{"formula": "rubinite (Ca3O12Si3Ti2)", "xc": "r²SCAN", "elastic shear modulus [GPa]": 79, "elastic modulus [GPa]": 202}
{"formula": "γ-Ca2O4Si", "measured": "density = 2.969 g/cm³ (olivine, X-ray cell)", "xc": "r²SCAN+rVV10", "crystallographic density Dx [g/cm³]": 3.01, "energy above the lowest-energy combination of other phases [meV per atom]": -21, "atomization energy per atom [eV/atom]": 6.32}
{"formula": "intermetallic Li3Au13", "sg": "No. 38", "xc": "r²SCAN", "formation energy per atom [eV/atom]": -0.25}
{"formula": "YZr4N6 (yttrium zirconium nitride)", "sg": "No. 12", "xc": "r²SCAN, from the optical spectrum", "intraband plasma frequency [eV]": 3.42}
{"formula": "SrCd4O5 (strontium cadmium oxide)", "sg": "No. 87", "xc": "r²SCAN", "formation energy per atom [eV/atom]": -1.60}
{"formula": "MgSb2", "sg": "I4122", "xc": "AMSET without the carriers' screening of phonons (r²SCAN's bands fitted to HSE06's, with spin-orbit coupling)", "POP share of the total electron scattering rate at 600 K (pure crystal) [%]": 83, "ratio of the maximum n-type power factor along the best axis to the worst-axis power factor at the same carrier concentration (AMSET, 600 K)": 2.0, "maximum n-type power factor along the best axis at 600 K (AMSET) [μW/(cm K²)]": 56.9, "σ (AMSET, ne = 10¹⁹ cm⁻³, T = 600 K) [S/cm]": 146, "electron mobility at n = 10¹⁹ cm⁻³ and 600 K (AMSET) [cm2/V·s]": 91}
{"formula": "ε-OTi", "case": "temperature: 300", "measured": "OTi (Fm-3m): volume = 9.11 Å³/atom (diffraction)", "xc": "self-consistent phonons (a learned potential corrected by r²SCAN, on DFT's structure as the potential relaxed it when warm)", "static ω_min in the supercell (SCPH, r2SCAN-corrected ML potential, T = 300 K) [cm⁻¹]": 105, "SCPH static frequency of the lowest cell-doubling phonon at 300 K with an r2SCAN-corrected MLIP [cm⁻¹]": 158, "static-limit frequency of the softest q = 0 optical phonon at 300 K from SCPH with a machine-learned force field corrected to r²SCAN [cm⁻¹]": 251, "anharmonicity measure σ including zero-point motion at 300 K from SCPH with an r2SCAN-corrected potential": 0.18, "SCPH atomic volume at 300 K using an r2SCAN-corrected potential [A^3/atom]": 10.37, "vibrational free energy at 300 K from SCPH with an r2SCAN-corrected potential [meV per atom]": 56.5}
{"formula": "KS2Sb (010)", "sg": "No. 14", "xc": "r²SCAN+rVV10", "surface energy σ [J/m²]": 0.29}
{"formula": "Tb2SeS", "sg": "I41/amd", "xc": "r²SCAN", "remark": "4f moments left out", "magnetic moment per atom [Bohr magnetons per atom]": 0.00}
{"formula": "Gd3O7Sb", "sg": "No. 63", "xc": "HSE06, on the structure from r²SCAN, of the electrons alone, at long wavelengths", "Δn": 0.007, "RI": 1.973}
{"formula": "V2WO8", "sg": "Cm", "xc": "r²SCAN", "formation energy per atom [eV/atom]": -2.39}
{"formula": "Cu2S3SeSiZn", "sg": "No. 8", "xc": "r²SCAN", "elastic shear modulus [GPa]": 36, "elastic modulus [GPa]": 96}